Calculations on ordered Ga0.5Al0.5N in Pmmn with LDA yield a calculated band gap of 2.0 eV.
Calculations on TaCr2Mn in F-43m (-1.2% biaxial strain in the (111) plane) with LDA yield a density of states within about 0.2 eV of the Fermi level of 0.705 states/eV per atom and a mean Fermi velocity of 2.320 10⁵ m/s.
With MACE-MPA-0 (machine-learned potential), we obtain for TaMoCN in Pmn2_1 a lowest optical phonon at the zone centre (negative if imaginary) of 93.19 cm⁻¹.
With HSE06, we obtain for ordered Zr0.5Ti0.5Si in Amm2 a bulk modulus of 155 GPa.
Calculations on CaFeMnP2 in I-4m2 with r²SCAN yield a lowest optical phonon at the zone centre (negative if imaginary) of 181.9 cm⁻¹.
Calculations on AlB2N3 in I-4m2 (under an applied pressure of 3 GPa) with PET-MAD-S 1.6 (machine-learned potential) yield a volume of 7 Å³ per atom.
Calculations on Cs2Rb2BeAsP in R3m with PET-OMAD-S (machine-learned potential) yield a volume of 38 Å³ per atom.
Calculations on NaLa2RuO6 in C2/m with PBEsol (remark: not the ground state) yield a volume of 13 Å³ per atom. As measured, NaLa2RuO6 (P21/c) has a volume of 13.24 Å³/atom (diffraction).